crystal & symmetry & case & method & calculated band gap [eV] & experiment \\
\hline
ZrSeTe & - & sheet, +2% uniaxial strain in its plane, at right angles to a shortest lattice vector & LDA & 0.0 & - \\
Tl-Nb-Sn compound TlNbSn$_{2}$ & P6$_{3}$mc, no. 186 & - & r²SCAN & 0.0 & - \\
AlBBaF$_{2}$O$_{3}$ & P$\bar{6}$2c, no. 190 & +0.75% [0001] uniaxial strain & HSE06@PBE & 8.2 & unstrained AlBBaF2O3 (P-62c): optical gap = 7.52 eV (UV absorption edge) \\
lanthanum indium sulfide LaInS$_{3}$ & P3m1, no. 156 & - & GW (G0W0 from PBE) & 2.3 & - \\
ordered SnS$_{0.2}$Te$_{0.8}$ & I4/mmm, no. 139 & - & LDA (VWN) & 0.0 & - \\
ordered SrZr$_{0.5}$Ti$_{0.5}$O$_{3}$ & Pmm2, no. 25 & - & HSE06 & 4.0 & - \\
Ga2PSb & R3m & -2.4% biaxial strain in the (11-20) plane & PBE & 0.0 & - \\
LiZn2InS4 & I-42m & at 0.5 GPa & r²SCAN & 2.6 & - \\
scandium indium nitride Sc$_{5}$InN$_{6}$ & P2/m, no. 10 & -1% [010] uniaxial strain & PBEsol0 & 2.2 & - \\
6H-SZn & - & - & HSE06@PBE & 3.2 & band gap = 3.84 eV (6H) \\
ordered Cd$_{0.75}$Hg$_{0.25}$O & C2/m, no. 12 & - & PBE+D3(BJ) & 0.4 & - \\
tungsten platinum selenide WPtSe$_{4}$ & P2/m, no. 10 & - & PBE & 0.0 & - \\